crystal; space group; system; theory; remark; maximum zone-center phonon frequency (no LO-TO splitting) [cm⁻¹]; expt.
Hg₃Se₂Te; P6₃mc; -; PET-OMAD-S+D3(BJ) (machine-learned potential); without LO-TO splitting; 182; -
cubic rubidium zinc fluoride; -; +1.5% (111) biaxial strain; DFT-PBE; without LO-TO splitting; 317; -
MgZnO2; R-3m; +2% uniaxial strain along [1-100]; PET-OMAD-S (machine-learned potential); without LO-TO splitting; 527; -
germanium selenide; -; 2D sheet, -1.5% equibiaxial in-plane strain; PET-OMAD-S (machine-learned potential); without LO-TO splitting; 222; -
Mo2Se3Te; P3m1; -; PBE+D3(BJ); without LO-TO splitting; 343; -
WNb2CN2; P-6m2; -; MACE-MPA-0 (machine-learned potential); without LO-TO splitting; 567; -
RbLiTa₂O₆; P4/mmm; -; DFT-PBEsol; without LO-TO splitting; 896; -
In2S2Se; P-3m1; -; DFT (LDA); without LO-TO splitting; 276; -
Sn₂Pb₃CGe₄; R3m; -; PET-MAD-S 1.6 (machine-learned potential); without LO-TO splitting; 538; -
AlGaSbAs; Cm; -; DFT-PBEsol; without LO-TO splitting; 351; -
2H-tungsten diselenide; -; -; optB88-vdW; without LO-TO splitting; 296; highest zone-centre phonon 310 cm⁻¹ (resonant Raman scattering)
ordered Sn₀.₂₅Si₀.₇₅; R3m; +1.5% strain along the [112̄0] axis, no transverse cell relaxation; AM05; without LO-TO splitting; 465; -